Computed values

At the r²SCAN+U level, Mg₄Mo₂O₉ (space group C2/c, monoclinic) shows a largest local moment of 0.49 μ_B, a magnetization of 0.15 T and an energy gain of the FM state over the most stable alternative spin configuration of 1 meV per magnetic atom. At the r²SCAN+U level, zinc manganite (space group I4₁/amd, tetragonal) shows a largest local moment of 3.33 μ_B, a magnetization of 0.00 T and an energy gain of the FM state over the most stable alternative spin configuration of -44 meV per magnetic atom. At the r²SCAN+rVV10 level, Mn3Fe (space group Immm) shows a largest local moment of 3.25 μ_B, a magnetization of 0.00 T and an abs(P(EF)) of 0.00 %. At the r²SCAN level, La₃Al₂ (space group P4₂/mnm, tetragonal) (remark: the magnetic order is undecided) shows a largest local moment of 0.46 μ_B, a magnetization of 0.00 T, an abs(P(EF)) of 0.00 % and an energy gain of the FM state over the most stable alternative spin configuration of -1 meV per magnetic atom. Experimentally, Ba3CoTa2O9 (P-3m1) has a saturation moment per atom of 0.1033 μB (hexagonal (trigonal) triple perovskite, powder, 2.1 K, magnetisation isotherm). At the r²SCAN+U level, barium cobalt tantalate (space group P3̄m1, trigonal) (remark: the magnetic order is undecided) shows a largest local moment of 2.65 μ_B, a magnetization of 0.00 T and an energy gain of the FM state over the most stable alternative spin configuration of 0.0 meV per magnetic atom. At the r²SCAN+U level, TiV(PO₄)₂ (space group C2/m, monoclinic) shows a largest local moment of 1.52 μ_B and a magnetization of 0.00 T. Experiment gives MnO2 (P42/mnm) an ordered moment of 2.34 μB (for Mn). According to r²SCAN+U, manganese dioxide (space group Fd3̄m, cubic) has a largest local moment of 2.70 μ_B and an energy gain of the FM state over the most stable alternative spin configuration of 5 meV per magnetic atom. At the r²SCAN level, CoRuS₄ (space group P2₁/c, monoclinic) shows a largest local moment of 1.15 μ_B, a magnetization of 0.13 T, an abs(P(EF)) of 100 % and an energy gain of the FM state over the most stable alternative spin configuration of 26 meV per magnetic atom. According to r²SCAN, YFe₂Al₁₀ (space group Cmcm, orthorhombic) has a largest local moment of 0.85 μ_B, a magnetization of 0.00 T, an abs(P(EF)) of 0.00 % and an energy gain of the FM state over the most stable alternative spin configuration of -6 meV per magnetic atom. At the r²SCAN+rVV10 level, barium superoxide (space group C2/c, monoclinic) shows a largest local moment of 0.42 μ_B, a magnetization of 0.33 T, an abs(P(EF)) of 100 % and an energy gain of the FM state over the most stable alternative spin configuration of 8 meV per magnetic atom. At the r²SCAN level, TmMoO₄ (space group C2/c, monoclinic) (remark: 4f moments left out) shows a largest local moment of 0.46 μ_B, a magnetization of 0.00 T and an energy gain of the FM state over the most stable alternative spin configuration of -2 meV per magnetic atom. According to r²SCAN+rVV10, Pm₆HgSe₄ (space group Cmcm, orthorhombic) (remark: 4f moments left out; the magnetic order is undecided) has a largest local moment of 0.07 μ_B, a magnetization of 0.03 T and an abs(P(EF)) of 2 %. At the r²SCAN+rVV10 level, SmMnSi (space group P4/nmm, tetragonal) (remark: 4f moments left out) shows a largest local moment of 3.62 μ_B, a magnetization of 0.00 T, an abs(P(EF)) of 0.00 % and an energy gain of the FM state over the most stable alternative spin configuration of -112 meV per magnetic atom. According to r²SCAN, Sc4SiS2 (space group R-3m) has a largest local moment of 0.34 μ_B, a magnetization of 0.12 T, an abs(P(EF)) of 0.00 % and an energy gain of the FM state over the most stable alternative spin configuration of 6 meV per magnetic atom. Measurements on Co (Fm-3m) find a saturation magnetisation of 1.759 T (γ). Measurements on Co (cubic close-packed (fcc), nanocrystalline, Fm-3m) find an ordered moment of 1.8 μB (film, 21.6 nm, for Co, 300 K, SQUID magnetometry). At the r²SCAN+rVV10 level, β-cobalt shows a largest local moment of 1.94 μ_B, a magnetization of 2.00 T, an abs(P(EF)) of 59 % and an energy gain of the FM state over the most stable alternative spin configuration of 269 meV per magnetic atom. According to r²SCAN, Fe₄Ni₅ (space group I4/mmm, tetragonal) has a largest local moment of 2.96 μ_B, a magnetization of 1.73 T, an abs(P(EF)) of 56 % and an energy gain of the FM state over the most stable alternative spin configuration of 17 meV per magnetic atom.